{"formula": "CaAl₅P₃", "sg": "No. 6", "xc": "r2SCAN", "energy of formation [eV per atom]": -0.51}
{"formula": "Pd3Pb", "sg": "Pm-3m", "xc": "PBEsol", "energy of formation [eV per atom]": -0.30, "measured": "formation enthalpy = -118 kJ/mol (give or take 0.032, by direct synthesis calorimetry)"}